| Crystal | Space group | Case | Method | Remark | Result | experiment |
|---|---|---|---|---|---|---|
| tetragonal MgSnBi2 | I-42d | at 1.5 gigapascals | r2SCAN meta-GGA | - | relative volume change -3.918 % | - |
| Ge3Sn | Fm-3m | - | r2SCAN meta-GGA | - | density of states N(E) averaged over approximately EF ± 0.2 eV 0.570 states/eV per atom | - |
| monoclinic Ba4PtNi | C2/m | fixed Ba4PtPd cell | r2SCAN meta-GGA | - | average nearest-neighbour interatomic distance 3.123 Å; mean distance between the nickel site and the 6 closest atoms 3.123 Å | - |
| tetragonal BaCu2P2 | I4/mmm | under biaxial strain of +3.6% in the (100) plane, other dimensions fixed | PET-OMat-S (machine-learned potential) | - | strain energy 22.13 meV/atom; average in-plane stress (tensile positive) 4.758 GPa | - |
| WCl6 | R-3 | at 4.5 GPa | HSE06+D3 | - | atomic volume 21.7 Å^3/atom | WCl6 (R-3) at ambient pressure: volume 25.50 Å³/atom (diffraction) |
| orthorhombic ordered Ga0.625Al0.375Bi | Amm2 | - | BLYP | - | density of states N(E) averaged over approximately EF ± 0.4 eV 0.085 states/eV per atom | - |
| trigonal Ti2SiMoC4 | P3m1 | - | OFR2 | - | density of states N(E) averaged over approximately EF ± 0.4 eV 0.392 states/eV per atom | - |
| orthorhombic ordered Sn0.1Ge0.3Si0.6 | Imm2 | - | DFT (PBEsol) | - | atomic volume 22.0 Å^3/atom | - |
| rhombohedral MgCo4Ga3 | R-3m | - | PET-OMat-S (machine-learned potential) | - | atomic volume 12.2 Å^3/atom | - |
| monoclinic As2SeSBr2 | Pm | - | r2SCAN+rVV10 | - | calculated minimum direct band gap 1.363 eV | - |
| AgTlO2 | R-3m | +3.6% biaxial strain in the (11-20) plane, other dimensions held | DFT-LDA | - | density of states N(E) averaged over approximately EF ± 0.2 eV 0.272 states/eV per atom; mean Fermi velocity ⟨vF⟩ 2.256 10⁵ m/s; strain energy 34.56 meV/atom; average in-plane stress (tensile positive) 8.848 GPa | - |
| hexagonal Ti2Mn3Au | P63/mmc | - | DFT (PBEsol) | - | atomic volume 13.3 Å^3/atom | - |
| tetragonal thiourea | P4/nmm | - | HSE06+D3(BJ) | - | calculated bandgap energy 5.22 eV | - |
| tetragonal Fe2AgSe2 | I4/mmm | - | revTPSS | - | net spin moment 0.89 μB/atom | - |
| Ruddlesden–Popper K3Cd2F7 | I4/mmm | - | r2SCAN meta-GGA | doubtful: two programs disagree under PBEsol | calculated bandgap energy 4.24 eV | - |
| tetragonal CaZn2As2 | P4/nmm | - | SevenNet-0 (machine-learned potential) | - | E_f -0.48 eV/atom | - |